We ran r2SCAN on CsCl-type InPd (uniaxially strained by -1.5% along [001]) and found that its calculated band gap is 0.00 eV. As measured, unstrained InPd (B2, Pm-3m) has a band gap of 0 eV (a metal, no gap).
We ran rev-vdW-DF2 on MoCl6 (Im-3m) and found that its volume is 33.9 Å³ per atom.
When MnCs2S2 (Ibam) (uniaxially strained by -1.5% along [001]) is calculated with PBEsol, the net magnetic moment is 1.00 μB per atom.
When 3R-MoS2 (R3m) is calculated with GFN1-xTB (tight binding) (remark: doubtful: it relaxed to a cell whose proportions differ from the given one's by over 8%), the volume is 17.8 Å³ per atom. Experiment gives it a volume of 17.61 Å³/atom (diffraction).
When GaCuBS4 (I-4) is calculated with PBE, the volume is 17.8 Å³ per atom.
We ran PBE on Bi7Ni6Pd14 (R-3) and found that its volume is 17.4 Å³ per atom.
We ran PET-OMat-S (machine-learned potential) on antiperovskite InY3C (ε_biax = +1.2% in the (110) plane) and found that its lowest optical phonon at the zone centre (negative if imaginary) is 89.59 cm⁻¹.
When Zr8Al2C3N3 (P-3m1) is calculated with MACE-MPA-0 (machine-learned potential), the shear modulus (Hill average) is 108.7 GPa, the Young's modulus (Hill average) is 268.7 GPa, the elastic constant C11 is 325.3 GPa, the elastic constant C12 is 99.77 GPa, the elastic constant C13 is 99.33 GPa and the elastic constant C33 is 282.9 GPa.